Calculated properties

* Ag₂Cu₂Al (No. 156): r2SCAN unit-cell edge length a 2.799 Å, length of lattice vector c 21.62 Å
* B20 PdAl, Cu(Pd) center, site fraction 1/16: r2SCAN unit-cell edge length a 4.857 Å, ⟨dNN⟩ (dopant site, 13-fold coordination) 2.768 Å, ΔV/V (per-atom volumes) -0.457 %
* NiCo₂Ge₂ (No. 51): PBEsol unit-cell edge length a 4.906 Å, lattice constant b 3.766 Å, length of lattice vector c 6.569 Å
* Al2BiSbO8 (Cmmm), Si substituting for Al, 1 in 4: r2SCAN unit-cell edge length a 6.427 Å, lattice constant b 6.425 Å, length of lattice vector c 6.225 Å, ⟨dNN⟩ (dopant site, 6-fold coordination) 1.833 Å, ΔV/V (per-atom volumes) 0.428 %
* Ti4Fe3Ni (Pmmm), Ta substituting for Ti (next to 8 Fe), 1 in 16: r2SCAN unit-cell edge length a 2.951 Å, lattice constant b 4.189 Å, length of lattice vector c 8.360 Å, ⟨dNN⟩ (dopant site, 8-fold coordination) 2.563 Å, ΔV/V (per-atom volumes) 0.667 %
* Hf₃Zn₂Pb (No. 123): PBEsol unit-cell edge length a 3.100 Å, length of lattice vector c 11.96 Å, volumetric mass density 12.62 g/cm^3, avg. NN distance rNN 2.869 Å, average distance from Pb to its 12 nearest neighbors 3.191 Å
* magnesium methanide (No. 225), Rh(Mg) center, Rh doping level: 2.5%: r2SCAN (remark: doubtful: the cell's symmetry or starting geometry may have kept it from a lower structure) unit-cell edge length a 5.418 Å, ⟨dNN⟩ (dopant site, 4-fold coordination) 2.393 Å, ΔV/V (per-atom volumes) -0.239 %
* B20 PtAl, Au(Pt) center, site fraction 1/32: r2SCAN unit-cell edge length a 4.883 Å, ⟨dNN⟩ (dopant site, 7-fold coordination) 2.671 Å, ΔV/V (per-atom volumes) 0.276 %
* Mn5Al8 (R3m): PBEsol unit-cell edge length a 12.47 Å, length of lattice vector c 7.608 Å; vs expt.: a = 12.63, c = 7.933 Å (powder diffraction)
* CrPt₁₂Sn₃ (No. 123), Ir(Pt) center (site 2 of 5), site fraction 1/24: PBEsol unit-cell edge length a 3.960 Å, length of lattice vector c 15.95 Å, ⟨dNN⟩ (dopant site, 12-fold coordination) 2.817 Å, ΔV/V (per-atom volumes) -0.267 %
* beta-tungsten monoboride: r2SCAN unit-cell edge length a 3.161 Å, lattice constant b 8.455 Å, length of lattice vector c 3.096 Å; vs expt.: a = 3.19 Å (oC8, on the paper's own axes)
* MgPd₂Cu (No. 123), Pt(Pd) center, site fraction 1/16: r2SCAN unit-cell edge length a 4.245 Å, length of lattice vector c 3.152 Å, ⟨dNN⟩ (dopant site, 14-fold coordination) 2.818 Å, ΔV/V (per-atom volumes) 0.011 %
* YScAlInN₄ (No. 8): r2SCAN unit-cell edge length a 10.72 Å, lattice constant b 3.219 Å, length of lattice vector c 5.545 Å
* W2SSeTe2 (P3m1), As substituting for Se, 1 in 4: r²SCAN+rVV10 unit-cell edge length a 3.396 Å, length of lattice vector c 13.41 Å, ⟨dNN⟩ (dopant site, 3-fold coordination) 2.519 Å, ΔV/V (per-atom volumes) -0.548 %
* Ni₂Se₃ (No. 167): r2SCAN unit-cell edge length a 6.115 Å, length of lattice vector c 16.03 Å
* damiaoite (PtIn₂), Re(In) center, site fraction 1/16: r2SCAN unit-cell edge length a 6.372 Å, ⟨dNN⟩ (dopant site, 4-fold coordination) 2.595 Å, ΔV/V (per-atom volumes) -1.464 %
* theta-Al2Cu (I4/mcm), Sb substituting for Al, 6.25% Sb: r2SCAN unit-cell edge length a 6.028 Å, length of lattice vector c 4.893 Å, ⟨dNN⟩ (dopant site, 15-fold coordination) 3.004 Å, ΔV/V (per-atom volumes) 2.893 %
* delafossite PdCoO₂, Cd(Co) center, site fraction 1/7: r2SCAN unit-cell edge length a 2.892 Å, length of lattice vector c 17.85 Å, ⟨dNN⟩ (dopant site, 6-fold coordination) 2.167 Å, ΔV/V (per-atom volumes) 5.019 %
* uranic oxide (No. 19), P(O) center (site 1 of 3), site fraction 1/24: PBEsol unit-cell edge length a 5.228 Å, lattice constant b 5.474 Å, length of lattice vector c 7.548 Å, mean separation between the doped site and its nearest neighbour (NN) 1.626 Å, ΔV/V (per-atom volumes) 2.375 %
* Rb₂LiGaF₆ (No. 166), Cd(Ga) center (site 2 of 2), site fraction 1/4: r2SCAN unit-cell edge length a 5.846 Å, length of lattice vector c 28.92 Å, ⟨dNN⟩ (dopant site, 6-fold coordination) 2.115 Å, ΔV/V (per-atom volumes) 2.126 %
* germanium(IV) selenide (No. 122), Cu(Ge) center, site fraction 1/10: r2SCAN unit-cell edge length a 5.941 Å, length of lattice vector c 9.356 Å, ⟨dNN⟩ (dopant site, 4-fold coordination) 2.341 Å, ΔV/V (per-atom volumes) -2.439 %
* two-layer pseudowollastonite (CaSiO3) (C2/c), In substituting for Si (site 1 of 2), 1 in 6: r2SCAN unit-cell edge length a 11.99 Å, lattice constant b 6.808 Å, length of lattice vector c 10.69 Å, ⟨dNN⟩ (dopant site, 4-fold coordination) 2.024 Å, ΔV/V (per-atom volumes) 2.969 %
* MoV₃S₈ (No. 1), As(S) center (site 5 of 8), site fraction 1/16: rVV10 unit-cell edge length a 3.232 Å, lattice constant b 5.608 Å, length of lattice vector c 11.97 Å, ⟨dNN⟩ (dopant site, 3-fold coordination) 2.533 Å, ΔV/V (per-atom volumes) -0.037 %
* CoNi₃GeSi₃ (No. 25), Ag(Ni) center (10-fold site), site fraction 1/12: r2SCAN unit-cell edge length a 3.227 Å, lattice constant b 6.254 Å, length of lattice vector c 4.727 Å, ⟨dNN⟩ (dopant site, 10-fold coordination) 2.573 Å, ΔV/V (per-atom volumes) 2.553 %